hexagonal Pt2Si, strained +6.75% in shear between [1-100] and [0001] by BEEF-vdW -> density of states within about 0.2 eV of the Fermi level 0.222 states/eV per atom, energy relative to the unstrained cell 18.23 meV/atom, shear stress 5.636 GPa
ZrV2C (space group Cmcm) by PET-OMat-S (machine-learned potential) -> volume 12.9 Å³/atom
WNb (space group Cmme) by PBEsol -> formation energy -0.05 eV/atom
TiRu5CoAl5 (space group I-4m2) by HSE06 -> calculated band gap 0.00 eV
3C-SiC by MACE-MPA-0 (machine-learned potential) -> volume 10.6 Å³/atom; vs measured: volume 10.35 Å³/atom (diffraction)
Sn2Si5C4Ge3 (space group R3m) by rev-vdW-DF2 -> density of states within about 0.4 eV of the Fermi level 0.195 states/eV per atom
AuCuBi2O2Se2 (space group P-4m2) by HSE06 -> calculated smallest direct gap 1.078 eV, hole mass (harmonic mean over directions) 0.395 m_e
Au4AgGa (space group Cmmm) by GAM -> density of states within about 0.2 eV of the Fermi level 0.286 states/eV per atom
NbTa2Ge2Si4 (space group Fmm2) by PBEsol -> lowest optical phonon at the zone centre (negative if imaginary) 97.11 cm⁻¹
NbAlN (space group P4/nmm) by HSE06 -> lowest optical phonon at the zone centre (negative if imaginary) 148.0 cm⁻¹
Ti2VTe4 (space group P-1), +2.4% biaxial strain in the (001) plane, other dimensions held by r2SCAN -> net magnetic moment 0.29 μB/atom
Sb2SeO6 (space group Ccce) by r2SCAN (remark: doubtful) -> mean electron effective mass 0.60 m_e
Ti2Nb3Ni5 (space group P4/mmm) by PBEsol -> formation energy -0.24 eV/atom
Cs2CuBrCl6 (space group I4/mmm), strained +4.5% in shear between [001] and [100] by PBEsol (remark: doubtful) -> hole mass (harmonic mean over directions) 0.444 m_e
C4H3N3 (space group Pc) by LDA -> volume 9.7 Å³/atom; vs measured: volume 10.74 Å³/atom (158 K, diffraction)
Co3PtAl4 (space group Pmmm) by LDA -> density of states within about 0.2 eV of the Fermi level 0.453 states/eV per atom